How well do first-principles methods describe La4Ti3O12 (R-3)?

Volume
- measured: 12.33 Å³/atom (diffraction)
- calculated, PET-OMat-S (machine-learned potential): 12.57 Å³/atom
- calculated, HSEsol: 11.9 Å³/atom
- calculated, DFT (r2SCAN): 12.32 Å³/atom
- calculated, hybrid DFT (HSE06): 12.22 Å³/atom
- calculated, MACE-MPA-0 (machine-learned potential): 12.53 Å³/atom
- calculated, MACE-MPA-0+D3(BJ) (machine-learned potential): 12.26 Å³/atom
- calculated, DFT (PBEsol): 12.06 Å³/atom
- calculated, TM: 12.3 Å³/atom
- calculated, PET-MAD-S 1.6+D3(BJ) (machine-learned potential): 12.13 Å³/atom
- calculated, r²SCANh: 12.24 Å³/atom
- calculated, PET-OMat-S+D3(BJ) (machine-learned potential): 12.28 Å³/atom
- calculated, r²SCAN0: 12.13 Å³/atom
- calculated, DFT (PBE): 12.56 Å³/atom
- calculated, r²SCAN+rVV10: 12.2 Å³/atom

Lattice constant c
- measured: 26.24 Å (diffraction)
- calculated, hybrid DFT (HSE06): 26.16 Å
- calculated, DFT (r2SCAN): 26.2 Å
- calculated, DFT (PBE): 26.38 Å
- calculated, DFT (PBEsol): 25.94 Å

Band gap
- measured: 3.95 eV (powder, diffuse reflectance onset)
- measured: 3.9 eV (powder, diffuse reflectance)
- calculated, PBEsol+U: 3.27 eV
- calculated, r²SCAN+U: 3.53 eV
- calculated, PBE0: 5.27 eV
- calculated, hybrid DFT (HSE06): 4.57 eV
- calculated, DFT (r2SCAN): 3.44 eV
- calculated, mBJ: 3.76 eV
- calculated, an optimally tuned hybrid with spin-orbit coupling: 4.81 eV
- calculated, DFT (PBEsol): 2.98 eV
- calculated, DD-r²SCANH with spin-orbit coupling: 5.00 eV
- calculated, GW (G0W0 from HSE06): 4.98 eV
- calculated, TM: 3.03 eV
- calculated, r²SCAN+rVV10+SOC: 3.40 eV
- calculated, EV93: 3.14 eV
- calculated, DFT (PBE): 3.00 eV

Lattice constant a
- measured: 5.561 Å (neutron powder diffraction refinement)
- measured: 5.551 Å (12R)
- calculated, DFT (PBE): 5.597 Å
- calculated, DFT (r2SCAN): 5.562 Å
- calculated, DFT (PBEsol): 5.532 Å
- calculated, hybrid DFT (HSE06): 5.545 Å